formula; space group; case; theory; result
Na₂Li₂ZnTeO₆ (001) surface; Fddd; -; r2SCAN meta-GGA; IP 4.4 eV
Zn₉In(CN₂)₁₀; P1; -; HSE06 hybrid DFT; theoretical band-gap energy 3.2 eV
GdIn₃Ga₈F₃₆; P321; -; r2SCAN meta-GGA; formation energy from the elements -3.0 eV/atom
SbS₂; P-3m1; -; r2SCAN+rVV10; formation energy from the elements -0.1 eV/atom
W₂MoGaSi₅; C2; -; r2SCAN meta-GGA; "modulus of rigidity (G) 165 GPa; Young's modulus (Y) 397 GPa"
SrCu₉Al₄; R-3m; -; r2SCAN meta-GGA; "modulus of rigidity (G) 35 GPa; Young's modulus (Y) 93 GPa"
HfTa₂Au; P4/nmm; -; r2SCAN meta-GGA; "modulus of rigidity (G) 51 GPa; Young's modulus (Y) 139 GPa"
cubic antiperovskite Ca₃SiO (211) surface; -; -; r2SCAN+rVV10; surface energy 1.2 J/m2
Bi₂(SO₃)(SO₄)₂; Cc; -; r2SCAN meta-GGA; total magnetic moment per atom 0.0 μB/atom
AgAu₃V₄O₁₆; P-1; -; r2SCAN meta-GGA; formation energy from the elements -1.5 eV/atom
TlNbO₃; Amm2; -; HSE06 hybrid DFT; theoretical band-gap energy 2.1 eV
Ca2SeS; P63/mmc; (21-30) surface; r2SCAN+rVV10; surface energy 0.9 J/m2
CaPt₃P; P4/nmm; -; DFT (PBEsol); total magnetic moment per atom 0.0 μB/atom
Zn(NH2)F; Pmm2; -; r2SCAN+rVV10; "D_calc 3.66 g cm⁻³; energy above the lowest-energy combination of other phases 29 meV per atom; cohesive energy per atom 3.46 eV/atom"
LiZnAlSb₂ (100) surface; P-4m2; -; r2SCAN meta-GGA; surface energy 0.5 J/m2
CaGa₂O₄; Fd-3m; -; a hybrid's calculation of manganese's light (HSE06 ΔSCF on r2SCAN+U's structure, scaled to measurement); Mn²⁺ emission energy 2.38 eV
Hf₃Mo₉N₁₆; P2/m; -; r2SCAN meta-GGA; "D_calc 8.64 g cm⁻³; energy above the lowest-energy combination of other phases 24 meV per atom; cohesive energy per atom 6.17 eV/atom; density of states at the Fermi energy 0.04 per eV per atom"
La₅Bi₃ (11-22) surface; P6₃/mcm; -; r2SCAN+rVV10; work function 3.0 eV
Mg3Mo7O24; R3; -; r2SCAN+U; formation energy from the elements -2.1 eV/atom
Bi₂Zr₅O₁₃; P2₁/c; -; HSE06 hybrid DFT; theoretical band-gap energy 3.6 eV
GaTeI; Pnma; -; r2SCAN+rVV10; K_0 19 GPa
BeTe; F-43m; (110) surface, slab: large; the study of adsorption in HSE06 (starting from r2SCAN+rVV10's structures); adsorption energy E_ads of NH₃ calculated with the HSE06 hybrid functional -1.50 eV
K₆Cu₃MnTa₂Se₄S₈; Fddd; -; r2SCAN meta-GGA; volume per atom 27 Å³ per atom
BeAl₄B₂O₁₀; P2₁/c; compare: mixture; LDA against the same mixture; ΔE_LDA vs. competing-phase mixture 10 meV per atom
MgZnGa₂Al₂Te₂Se₆; P-3m1; -; r2SCAN+rVV10; "D_calc 4.73 g cm⁻³; energy above the lowest-energy combination of other phases 63 meV per atom; cohesive energy per atom 3.55 eV/atom"
Na2GeO3; Cmc21; -; r2SCAN meta-GGA; "energy gain upon hole self-trapping 0.81 eV; single-particle level of the hole polaron measured from the VBM 1.99 eV"
NaAuIn₃Pb; Cmcm; compare: mixture; DFT (PBEsol); "GGA-PBEsol atomic volume 25.16 Å³ per atom; formation energy calculated with the PBEsol functional -0.185 eV/atom"
Cu₃HgSe₄; P-43m; -; r2SCAN meta-GGA; "D_calc 6.63 g cm⁻³; cohesive energy per atom 2.96 eV/atom; density of states at the Fermi energy 0.73 per eV per atom"
AcNiC₂ (113) surface; Amm2; without spin polarization; DFT (PBEsol); surface energy 1.2 J/m2
Mg3Sc4O9; C2/m; -; DFT (PBEsol); volume per atom 11 Å³ per atom
KIn₃Cr₂VCl₁₂; P1; -; r2SCAN meta-GGA; total magnetic moment per atom 0.2 μB/atom
Ru₂ZnSn (103) surface; P4/mmm; -; r2SCAN+rVV10; work function 4.7 eV